{"compound": "Nb1 S3 Te1 Ti1", "space_group": "#156", "method": "LDA", "density of states within about 0.2 eV of the Fermi level [states/eV per atom]": 0.727}
{"compound": "corundum-type titanium(III) oxide", "space_group": "#167", "system": "biaxially strained by -0.5% in the (10-10) plane", "method": "LDA", "remark": "doubtful", "density of states within about 0.2 eV of the Fermi level [states/eV per atom]": 0.384}
{"compound": "Ge1 Se4 Sn1", "space_group": "#164", "system": "biaxially strained by +2% in the (0001) plane", "method": "LDA", "density of states within about 0.2 eV of the Fermi level [states/eV per atom]": 0.194}
{"compound": "PbZnSe2", "space_group": "R-3m", "system": "-3.6% biaxial strain in the (0001) plane", "method": "r²SCAN", "remark": "doubtful", "density of states within about 0.2 eV of the Fermi level [states/eV per atom]": 0.043}
{"compound": "Al2 C3 Hf5", "space_group": "#166", "system": "-3.6% uniaxial deformation along [11-20]", "method": "GGA-PBE", "density of states within about 0.2 eV of the Fermi level [states/eV per atom]": 0.259, "energy relative to the unstrained cell [meV/atom]": 20.48, "uniaxial stress, positive in tension [GPa]": -11.60}
{"compound": "Hf1 Si4 Zr1", "space_group": "#22", "method": "revPBE", "density of states within about 0.2 eV of the Fermi level [states/eV per atom]": 0.318}
{"compound": "fcc nickel", "system": "biaxially strained by +0.75% in the (111) plane", "method": "GGA-PBEsol", "density of states within about 0.2 eV of the Fermi level [states/eV per atom]": 1.676, "mean Fermi velocity [10⁵ m/s]": 2.825, "spin polarisation near the Fermi level [%]": -79.55, "largest spin moment on one atom [μB]": 0.612, "energy relative to the unstrained cell [meV/atom]": 1.555, "mean in-plane stress, positive in tension [GPa]": 3.326, "measured": "unstrained Ni (Fm-3m): ordered moment 0.62 μB (for Ni, neutron scattering)"}
{"compound": "NiAs-type MoN", "space_group": "P63/mmc", "method": "LDA", "density of states within about 0.2 eV of the Fermi level [states/eV per atom]": 0.765, "mean Fermi velocity [10⁵ m/s]": 3.796}
{"compound": "β-lithium aluminide", "space_group": "#227", "system": "biaxially strained by +1.5% in the (001) plane", "method": "LDA", "density of states within about 0.2 eV of the Fermi level [states/eV per atom]": 0.177, "mean Fermi velocity [10⁵ m/s]": 5.660}
{"compound": "Ag2 Ge1 Ni1 O4", "space_group": "#25", "method": "GGA-PBEsol", "density of states within about 0.2 eV of the Fermi level [states/eV per atom]": 0.299, "spin polarisation near the Fermi level [%]": 22.61, "largest spin moment on one atom [μB]": 0.495}
{"compound": "Br1 Nb1 Sb1", "space_group": "#187", "method": "rev-vdW-DF2", "density of states within about 0.2 eV of the Fermi level [states/eV per atom]": 0.694}
{"compound": "1T'-tantalum ditelluride", "system": "-1.5% (001) biaxial strain, out-of-plane dimension fixed", "method": "r²SCAN+D3(BJ)", "density of states within about 0.2 eV of the Fermi level [states/eV per atom]": 0.335, "energy relative to the unstrained cell [meV/atom]": 4.238, "mean in-plane stress, positive in tension [GPa]": -1.776}
{"compound": "cubic perovskite cadmium titanate", "space_group": "#221", "system": "at the lattice parameters of EuTiO3", "method": "GGA-PBE", "remark": "doubtful", "density of states within about 0.2 eV of the Fermi level [states/eV per atom]": 0.025}
{"compound": "Hf1 P2 Sr1", "space_group": "#166", "system": "under 1.5 GPa", "method": "WC", "density of states within about 0.2 eV of the Fermi level [states/eV per atom]": 0.155, "mean Fermi velocity [10⁵ m/s]": 6.073}
{"compound": "NaCl-type scandium bismuthide", "system": "ε = +1% along [111], all other strain components zero", "method": "r²SCAN", "density of states within about 0.2 eV of the Fermi level [states/eV per atom]": 0.153, "mean Fermi velocity [10⁵ m/s]": 6.230, "energy relative to the unstrained cell [meV/atom]": 0.450, "uniaxial stress, positive in tension [GPa]": 0.939}
{"compound": "Heusler LiNi2Sn", "system": "at the lattice parameters of MnNi2Sn", "method": "GGA-PBEsol", "density of states within about 0.2 eV of the Fermi level [states/eV per atom]": 0.613, "mean Fermi velocity [10⁵ m/s]": 5.390, "largest spin moment on one atom [μB]": 0.000}
{"compound": "F2 Nb1 S1", "space_group": "#123", "system": "biaxially strained by -1.5% in the (001) plane", "method": "GGA-PBEsol", "density of states within about 0.2 eV of the Fermi level [states/eV per atom]": 0.427, "mean Fermi velocity [10⁵ m/s]": 5.307, "mean in-plane stress, positive in tension [GPa]": -4.516}
{"compound": "O4 V1 W1", "space_group": "#65", "method": "revTPSS", "density of states within about 0.2 eV of the Fermi level [states/eV per atom]": 0.337, "spin polarisation near the Fermi level [%]": 60.20, "largest spin moment on one atom [μB]": 1.701}
{"compound": "Ni1 Ru1", "space_group": "#123", "method": "GGA-PBE", "density of states within about 0.2 eV of the Fermi level [states/eV per atom]": 1.309, "mean Fermi velocity [10⁵ m/s]": 3.898}
{"compound": "TaNbS2Se2", "system": "sheet, -2% uniaxial strain along a shortest lattice vector", "method": "GGA-PBE", "density of states within about 0.2 eV of the Fermi level [states/eV per atom]": 0.522}
{"compound": "SrAg2As2", "space_group": "P4/nmm", "method": "MS2", "density of states within about 0.2 eV of the Fermi level [states/eV per atom]": 0.296}
{"compound": "Nb1 W1", "space_group": "#221", "system": "under 4 GPa", "method": "WC", "density of states within about 0.2 eV of the Fermi level [states/eV per atom]": 0.583, "mean Fermi velocity [10⁵ m/s]": 8.232}
{"compound": "Co1 F6 Ti1", "space_group": "#225", "method": "r²SCAN", "remark": "not the ground state; doubtful: the cell's symmetry or starting geometry may have kept it from a lower structure", "density of states within about 0.2 eV of the Fermi level [states/eV per atom]": 0.843, "spin polarisation near the Fermi level [%]": -100}
{"compound": "Ce1 Ga2 Ni2", "space_group": "#139", "method": "WC", "density of states within about 0.2 eV of the Fermi level [states/eV per atom]": 1.551, "spin polarisation near the Fermi level [%]": 25.80}
{"compound": "S1 Se3 V1 W1", "space_group": "#156", "method": "LDA", "density of states within about 0.2 eV of the Fermi level [states/eV per atom]": 0.582, "largest spin moment on one atom [μB]": 0.001}
{"compound": "La1 Pb2 Ru3", "space_group": "#191", "method": "GGA-PBEsol", "density of states within about 0.2 eV of the Fermi level [states/eV per atom]": 1.134, "spin polarisation near the Fermi level [%]": -13.49, "largest spin moment on one atom [μB]": 0.214}
{"compound": "Au1 Mg1 Ni1 Y2", "space_group": "#65", "method": "revPBE", "density of states within about 0.2 eV of the Fermi level [states/eV per atom]": 0.779}
{"compound": "Mo1 Sn1 Te4", "space_group": "#187", "method": "LDA+SOC", "density of states within about 0.2 eV of the Fermi level [states/eV per atom]": 0.386}
{"compound": "C4 Hf1 Ti2 W1", "space_group": "#12", "system": "shear strain of +5.4% between the [100] and [010] directions", "method": "GGA-PBE", "density of states within about 0.2 eV of the Fermi level [states/eV per atom]": 0.308, "energy relative to the unstrained cell [meV/atom]": 21.78, "shear stress [GPa]": 11.99}
{"compound": "Ge3Si2C", "space_group": "P3m1", "system": "+1% biaxial strain in the (11-20) plane", "method": "GFN1-xTB (tight binding)", "density of states within about 0.2 eV of the Fermi level [states/eV per atom]": 0.134, "energy relative to the unstrained cell [meV/atom]": 0.899, "mean in-plane stress, positive in tension [GPa]": 0.717}
{"compound": "alpha-Bi2Pd", "system": "P-1 symmetry prior to optimization", "method": "GGA-PBE", "density of states within about 0.2 eV of the Fermi level [states/eV per atom]": 0.366}
{"compound": "CdGa2SnO6", "space_group": "P-6m2", "method": "LDA", "density of states within about 0.2 eV of the Fermi level [states/eV per atom]": 0.102}